Experiment gives RbF (Fm-3m) a volume of 22.43 Å³/atom (diffraction). MACE-MPA-0 (machine-learned potential) gives RbF (rubidium fluoride) (No. 221) a volume of 20.6 Å³ per atom. HSE06@PBE predicts that PTaBr8 (No. 10) has a calculated smallest direct gap of 1.140 eV. When Au3Cd (P4/mmm) is measured, the volume is 17.46 Å³/atom (diffraction). AM05 predicts that Au3Cd (No. 221) has a volume of 17.5 Å³ per atom. DFT-PBEsol predicts that MgZn2O3 (R3) (at 5 GPa) has a hole mass (harmonic mean over directions) of 0.715 m_e. DFT (r2SCAN) gives Cd2AsH (No. 123) a volume of 18.3 Å³ per atom. DFT (LDA) gives Ti4CoNi3Si4 (No. 6) (-2% biaxial strain in the (001) plane) a density of states within about 0.4 eV of the Fermi level of 0.564 states/eV per atom, an energy relative to the unstrained cell of 10.76 meV/atom and a mean in-plane stress, positive in tension of -7.335 GPa. Measurements on SiO2 (P43212) find a volume of 14.36 Å³/atom (301 K, diffraction). non-SCC DFTB (tight binding) predicts that alpha-cristobalite silicon(IV) oxide has a volume of 13.5 Å³ per atom. DFT (r2SCAN) predicts that La3AlO6 (Pm) has a volume of 14.7 Å³ per atom. Measurements on C (diamond, Fd-3m) find a highest zone-centre phonon of 1332.3 cm⁻¹ (Raman). PET-MAD-S 1.6 (machine-learned potential) gives 4H diamond (carbon) (remark: without LO-TO splitting) a top optical phonon of 1300 cm⁻¹. DFT (LDA) gives HfTi3Se8 (No. 115) (at 1 GPa) a calculated band gap of 0.00 eV. DFT-PBE gives V2MnFe (P4/mmm) a density of states within about 0.2 eV of the Fermi level of 0.898 states/eV per atom, a mean Fermi velocity of 2.529 10⁵ m/s, a spin polarisation near the Fermi level of 48.32 % and a largest spin moment on one atom of 0.897 μB. MACE-MPA-0 (machine-learned potential) predicts that LaLuO3 (lanthanum lutetium oxide) (No. 11) (+1% biaxial strain in the (001) plane) has an energy relative to the unstrained cell of 1.002 meV/atom and a mean in-plane stress, positive in tension of 1.051 GPa. PBE+D3(BJ) predicts that Ca2PbSnF8 (No. 99) has an energy of formation of -3.00 eV per atom. HSE06@PBE gives Al2PAs (No. 160) (+3% biaxial strain in the (0001) plane) a calculated smallest direct gap of 2.384 eV. MACE-MPA-0+D3(BJ) (machine-learned potential) predicts that WMoS3Se (P3m1) (at 2 GPa) has a volume of 17.8 Å³ per atom. Experimentally, CrVO4 (phase II) has a band gap of 2.6 eV. hybrid DFT (HSE06) gives CrVO4 (chromium(III) vanadate) (No. 74) a calculated band gap of 2.98 eV. PET-MAD-S 1.6 (machine-learned potential) gives Zn2SSe (No. 156) (remark: without LO-TO splitting) a top optical phonon of 327 cm⁻¹. DFT-PBEsol predicts that SnGe2SiO8 (No. 5) (-3% biaxial strain in the (100) plane) has a volume of 14.6 Å³ per atom. DFT-PBE predicts that K2ReF4Cl2 (No. 123) (at 4.5 GPa) (remark: doubtful) has a density of states within about 0.2 eV of the Fermi level of 0.415 states/eV per atom. In experiments on WMoSe4 (alloy, P63/mmc), the smallest direct gap is 1.56 eV (optical absorption at room temperature). GW (G₀W₀@PBE) gives WMoSe4 (P-6m2) (remark: doubtful) a calculated smallest direct gap of 1.571 eV. B3LYP predicts that GeSi3O8 (No. 5) (-2% uniaxial strain along [001]) has a calculated smallest direct gap of 6.944 eV. MACE-MPA-0 (machine-learned potential) gives a sheet of FeSe (+0.5% biaxial strain in its plane) (remark: without LO-TO splitting) a top optical phonon of 276 cm⁻¹. SevenNet-0 (machine-learned potential) predicts that Hf2P (No. 189) has a bulk modulus of 145 GPa. MACE-MPA-0 (machine-learned potential) gives Ba2ScRuO6 (No. 225) a volume of 13.9 Å³ per atom.